Benchmark for BaLaCuTe3 (Pnma)

Volume: calculated: HSE06 hybrid DFT 32.14 Å³/atom; HSEsol 32.63 Å³/atom; r2SCAN meta-GGA 33.99 Å³/atom; r2SCAN+rVV10 33.16 Å³/atom | measured: 32.60 Å³/atom (diffraction)